DFT results

1. Ba₂CoIr₃As₄ (C222, no. 21): PBEsol (remark: doubtful: it relaxed to a cell whose proportions differ from the given one's by over 8%) heat of formation -0.65 eV atom⁻¹
2. ScAlPAs (R3m, no. 160): MS-B86bl cell volume per atom 25.1 Å³ per atom
3. NTe₂O (P1̄, no. 2): rVV10 calculated bandgap energy 0.00 eV
4. CaRhGeSi2 (I4mm): AM05 electronic density of states near the Fermi level (within about 0.2 eV) 0.377 states/eV per atom
5. Mo₃B₄ (Immm, no. 71): HSE06 cell volume per atom 9.5 Å³ per atom
6. Sc₄Au₃In (R3̄m, no. 166), P = 4.5 GPa: r2SCAN lattice parameter a 4.777 angstrom, lattice parameter c 23.43 angstrom, D_calc 9.528 g/cm³, mean nearest-neighbour distance 2.850 angstrom, minimum first-shell distance around In 2.974 angstrom, distance from In to its farthest first-shell neighbor 3.263 angstrom
7. Au₃Sn₆BiSb₂ (C2/m, no. 12): r2SCAN cell volume per atom 26.1 Å³ per atom
8. Zr₆AlGa₂C₃ (C2/m, no. 12): LAK (remark: doubtful: it includes the strain energy of another functional's geometry) mixing energy relative to Zr₂GaC and Zr₂AlC in the R3̄m structure 3.354 meV/atom
9. Ge₂BiSbTe₅ (Cm, no. 8): PBEsol (remark: without LO-TO splitting) ω_max(Γ) 159 cm^-1
10. Rb₂AgNbO₄ (I4̄, no. 82): MACE-MPA-0 (machine-learned potential) compression modulus 36 GPa
11. LaGe2NbO8 (I-4): CAM-B3LYP lowest Γ-point phonon frequency excluding acoustic modes (imaginary reported as negative) 93.21 cm^-1
12. In2GaAl2P5 (I-4m2): PET-MAD-S 1.6 (machine-learned potential) cell volume per atom 22.4 Å³ per atom
13. SrLuSb (I4/mmm, no. 139): r2SCAN cell volume per atom 32.0 Å³ per atom
14. Zr₂SnS₅Te (P1, no. 1): rVV10 lowest Γ-point phonon frequency excluding acoustic modes (imaginary reported as negative) 41.84 cm^-1
15. BaTiO3 (Amm2): HSE06 calculated bandgap energy 3.75 eV [experiment: BaTiO3 (P4mm): band gap = 3.2 eV]
16. RbHI₂ (I4/mcm, no. 140): LDA average electronic part of the relative permittivity 3.413, long-wavelength index of refraction (isotropic average) 1.847, birefringence (n_e − n_o) -0.267
17. ZnSnSb2 (R3m): AM05 (remark: doubtful: it includes the strain energy of another functional's geometry) heat of formation 0.00 eV atom⁻¹
18. cubic Laves phase NbCo₂, (001) in-plane biaxial strain of +3%: HSE06 electronic density of states near the Fermi level (within about 0.2 eV) 0.909 states/eV per atom, total energy per atom referenced to zero strain 27.07 meV/atom, average in-plane stress (tensile positive) 11.34 GPa
19. ordered ScIn₀.₅Ga₀.₅O₃ (P3̄m1, no. 164): MACE-MPA-0+D3(BJ) (machine-learned potential) cell volume per atom 12.4 Å³ per atom
20. HfTaPtSe6 (P3m1): rVV10 electronic density of states near the Fermi level (within about 0.2 eV) 0.310 states/eV per atom
21. PbBiO₂F (P2₁/m, no. 11): PBEsol (remark: without LO-TO splitting) ω_max(Γ) 466 cm^-1
22. ZnSiSO₂ (Pmc2₁, no. 26), P = 4 GPa: HSE06 calculated bandgap energy 2.93 eV
23. Mg2ZnHgS4 (P-42m): r2SCAN lowest Γ-point phonon frequency excluding acoustic modes (imaginary reported as negative) 44.45 cm^-1
24. D022 vanadium trialuminide: PBEsol lowest Γ-point phonon frequency excluding acoustic modes (imaginary reported as negative) 220.9 cm^-1